rock-salt KCl (Fm-3m) (-3.6% biaxial strain in the (001) plane) was studied in MACE-MPA-0 (machine-learned potential), where its volume equals 31.0 Å³ per atom. When unstrained KCl (Fm-3m) is measured, the volume is 31.15 Å³/atom (diffraction).
Ga7AlSb8 (P3m1) was studied in PBEsol, where its volume equals 28.6 Å³ per atom.
Within PBE+U, triclinic K₄Pd₃CoF₁₂ (P1̄) is found to have a volume of 15.4 Å³ per atom.
Within SevenNet-0 (machine-learned potential), chalcopyrite copper gallium selenide (I4̄2d) (at 2 GPa) is found to have a volume of 21.9 Å³ per atom. Experiment gives CuGaSe2 (I-42d) at ambient pressure a volume of 21.76 Å³/atom (293 K, diffraction).
Within PBE, rhombohedral AuIn₂ (R3m) is found to have a volume of 24.9 Å³ per atom. As measured, AuIn2 (Fm-3m) has a volume of 22.91 Å³/atom (diffraction).
orthorhombic RuNbO₄ (Cmmm) was studied in PBE, where its volume equals 11.4 Å³ per atom.
zinc-blende CdTe (F-43m) (+3% biaxial strain in the (111) plane) was studied in PBE, where its volume equals 37.6 Å³ per atom. In the lab, unstrained CdTe (F-43m) shows a volume of 34.01 Å³/atom (diffraction).
Within PBE, rhombohedral Na₂HCl (R3̄m) ((101̄0) plane strained biaxially by +0.5%) is found to have a volume of 19.2 Å³ per atom.